high quartz (SiO2), +1.5% uniaxial deformation along [1-100] / DFT-PBEsol / volume 13.9 A^3/atom; vs observed: unstrained SiO2 (P6222): volume = 13.23 Å³/atom (diffraction)
rhombohedral Sn5Ge4Si in #160 / DFT-PBEsol / volume 28.3 A^3/atom